Calculated properties

Experimentally, GeBi2Te4 (R-3m) has a band gap of 0.18 eV.
Q: What does r2SCAN meta-GGA give for rhombohedral GeBi$_{2}$Te$_{4}$ in R3m, no. 160?
A: The calculated band gap E$_{g}$ is 0.45 eV.

Q: What does mBJ give for tetragonal ordered Cd$_{0.5}$Zn$_{0.5}$S in P$\bar{4}$m2, no. 115 ((001) in-plane biaxial strain of +1.5%)?
A: The calculated band gap E$_{g}$ is 3.06 eV.

Task: estimate the DFT (PBE) result for trigonal CeOTe in P3m1, no. 156.
Answer: calculated band gap E$_{g}$ 0.00 eV

Q: What does HSE06@PBE give for trigonal ZnBeSeTe in P3m1, no. 156 ((0001) in-plane biaxial strain of +1.5%)?
A: The calculated band gap E$_{g}$ is 2.11 eV.

Task: estimate the r2SCAN meta-GGA result for WMo in Cmme (+1.6% biaxial strain in the (001) plane).
Answer: calculated band gap E$_{g}$ 0.00 eV

Task: estimate the AM05 result for orthorhombic Zr$_{2}$SrBaO$_{6}$ in Amm2, no. 38 ((001) in-plane biaxial strain of -1%).
Answer: calculated band gap E$_{g}$ 3.13 eV

Q: What does GLLB-SC give for cubic NbTaNa$_{2}$O$_{6}$ in Fm$\bar{3}$m, no. 225?
A: The calculated band gap E$_{g}$ is 4.17 eV.

Q: What does DFT (PBE) give for a 2D sheet of germanium(II) selenide (in-plane strain: -2%, biaxial) (remark: doubtful: the k-points may have missed a band edge, or a crossing of bands)?
A: The calculated band gap E$_{g}$ is 0.68 eV.

Q: What does DFT (PBE) give for rhombohedral Zn$_{2}$CdMg$_{2}$O$_{5}$ in R3m, no. 160 (uniaxial strain ε = -1% along [11$\bar{2}$0])?
A: The calculated band gap E$_{g}$ is 0.68 eV.

In experiments on Si0.5Ge0.5 (alloy, amorphous), the optical gap is 1.45 eV (film, hydrogenated a-Si,Ge:H, about 50 at.% Ge, glow discharge, Tauc plot).
Q: What does r2SCAN meta-GGA give for hexagonal ordered Si$_{0.5}$Ge$_{0.5}$ in P$\bar{6}$m2, no. 187 (uniaxial strain ε = -1.6% along [11$\bar{2}$0]) (remark: doubtful: the gap is so narrow that the bands may be crossed or inverted)?
A: The calculated band gap E$_{g}$ is 0.14 eV.

Experiment gives SnO2 (phase not stated) a band gap of 3.6 eV (bulk, approximate).
Task: estimate the HSEsol result for trigonal tin(IV) oxide in P3$_{1}$21, no. 152.
Answer: calculated band gap E$_{g}$ 3.01 eV

Experiment gives unstrained InGaS3 (P61) a band gap of 2.73 eV (imaging spectroscopic ellipsometry).
Task: estimate the PBE0@PBE result for InGaS3 in C2/m (-2% biaxial strain in the (100) plane).
Answer: calculated band gap E$_{g}$ 2.51 eV

Task: estimate the PBE+D3(BJ) result for orthorhombic ordered W$_{0.75}$Mo$_{0.25}$Se$_{2}$ in Pmm2, no. 25 (under an applied pressure of 6 GPa).
Answer: calculated band gap E$_{g}$ 0.54 eV

Q: What does RPBE give for a 2D sheet of Nb$_{5}$S$_{8}$ (in-plane strain: +3.2%, biaxial)?
A: The calculated band gap E$_{g}$ is 0.00 eV.

Q: What does revPBE+D3(BJ) give for tetragonal Al$_{4}$PSbAs$_{2}$ in I$\bar{4}$, no. 82 (+2.4% biaxial strain parallel to (001), zero out-of-plane strain)?
A: The calculated band gap E$_{g}$ is 1.14 eV.

Experimentally, unstrained CuBr (F-43m) has a band gap of 2.94 eV (298 K).
Task: estimate the DFT-LDA result for gamma-copper monobromide (uniaxial strain ε = +1.6% along [110]) (remark: doubtful: the cell may not be fully relaxed).
Answer: calculated band gap E$_{g}$ 0.42 eV

Q: What does HSE06@PBE give for rhombohedral yttrium monoaluminate in R$\bar{3}$c, no. 167 (uniaxial strain ε = +0.5% along [0001])?
A: The calculated band gap E$_{g}$ is 7.05 eV.

As measured, Cd0.5Zn0.5S0.5Se0.5 (wurtzite, P63mc) has a band gap of 2.43 eV (film, 300 K, optical transmission).
Q: What does DFT-LDA give for hexagonal ZnCdSSe in P$\bar{6}$m2, no. 187?
A: The calculated band gap E$_{g}$ is 1.11 eV.

Q: What does WC give for tetragonal ordered AlAs$_{0.5}$Sb$_{0.5}$ in P4/mmm, no. 123 (cell parameters taken from Al$_{2}$PSb)?
A: The calculated band gap E$_{g}$ is 0.00 eV.

Q: What does PBE0@PBE give for trigonal AlGa$_{2}$P$_{3}$ in P3m1, no. 156 (uniaxial strain ε = +1% along [0001])?
A: The calculated band gap E$_{g}$ is 2.87 eV.

Q: What does HSEsol give for tetragonal SnCdO$_{2}$ in P4/nmm, no. 129?
A: The calculated band gap E$_{g}$ is 1.51 eV.

When FeSi (P213) is measured, the band gap is 0.06 eV (B20, approximate value).
Q: What does HSE06 hybrid DFT give for B20 iron monosilicide (remark: doubtful: the step to a band edge, which was taken from another method's bands, may not hold here)?
A: The calculated band gap E$_{g}$ is 1.44 eV.

Experiment gives Mg0.4Zn0.6O (alloy, wurtzite, P63mc) an optical gap of 4.35 eV (film, 298 K, direct-gap plot, excitonic edge, barrier layer, optical transmittance).
Task: estimate the r2SCAN meta-GGA result for tetragonal ordered Mg$_{0.4}$Zn$_{0.6}$O in I$\bar{4}$m2, no. 119 (under an applied pressure of 12 GPa).
Answer: calculated band gap E$_{g}$ 2.22 eV

Q: What does SCAN give for triclinic GaAl$_{2}$InP$_{3}$Sb in P1, no. 1 (cell parameters taken from InAl$_{2}$GaAs$_{3}$Sb)?
A: The calculated band gap E$_{g}$ is 0.64 eV.